First-principles data

PET-MAD-S 1.6 (machine-learned potential) predicts that PtS (P4_2/mmc, #131) (biaxially strained by +1.5% in the (001) plane) has an energy relative to the unstrained cell of 3.541 meV/atom and a mean in-plane stress, positive in tension of 2.032 GPa.

PBE gives NiLiO2 (P4/mmm, #123) (biaxially strained by +1.5% in the (110) plane) a computed band gap of 0.00 eV. In experiments on unstrained NiLiO2 (R-3m), the band gap is 0.4 eV (powder).

PBEsol gives Ge2Si3C5 (Cm, #8) a computed band gap of 1.35 eV.

LAK predicts that SnSi3O8 (C2, #5) (remark: doubtful: it includes the strain energy of another functional's geometry) has a formation energy of -2.67 eV/atom.

r2SCAN gives ZrYNO2 (Pmma, #51) a hole mass (harmonic mean over directions) of 0.519 m_e.

PBE predicts that Co2SrO3 (Cmmm, #65) (biaxially strained by -1.6% in the (010) plane) has a longest distance from Co to its first shell of neighbours of 1.893 Å and a strain normal to the (010) plane of 1.140 %.

PBE predicts that B2NP (P-4m2) has an elastic constant C13 of 108.3 GPa, an elastic constant C33 of 492.4 GPa and an elastic constant C44 of 240.1 GPa.

LAK gives RuHfBa2O6 (P4/mmm, #123) (biaxially strained by -1.6% in the (001) plane) (remark: not the ground state) a density of states within about 0.2 eV of the Fermi level of 0.151 states/eV per atom, a spin polarisation near the Fermi level of -88.62 % and a largest spin moment on one atom of 1.405 μB.

r2SCAN gives Al4ScLuO8 (C2/m, #12) (at the lattice parameters of LuScFe4O8) (remark: doubtful) a density of states within about 0.4 eV of the Fermi level of 0.282 states/eV per atom.

PBE predicts that SnSi3Ge4 (Amm2, #38) (biaxially strained by -1% in the (001) plane) has a longest distance from Ge to its first shell of neighbours of 2.601 Å and a strain normal to the (001) plane of 0.708 %.

revPBE predicts that RuTaCN (Pmm2, #25) (under an applied pressure of 4 GPa) has a volume of 10.7 Å³/atom.

PBE+D3(BJ) predicts that SnCaF4 (P4/nmm, #129) has a density of 4.294 g/cm³, a mean distance to the nearest neighbour of 2.238 Å, a lattice constant a of 4.282 Å, a lattice constant c of 9.901 Å and a mean distance from the Sn site to its 5 nearest neighbours of 2.223 Å.

HSE06 gives a nanosheet of MoWTe4 an electron affinity of 3.60 eV.

PBE predicts that PtPdGeSi (Pm, #6) (under an applied pressure of 10 GPa) has a lattice constant a of 5.614 Å, a lattice constant b of 3.541 Å, a lattice constant c of 6.068 Å, a density of 11.07 g/cm³, a mean distance to the nearest neighbour of 2.442 Å and a shortest distance from Pt to its first shell of neighbours of 2.411 Å.

PET-OMAD-S (machine-learned potential) gives Ru3YSi2 (P6/mmm, #191) a volume of 15.7 Å³/atom.

mBJ predicts that Zn2TiSnO6 (R3) (remark: doubtful) has a mean electron effective mass of 1.56 m_e.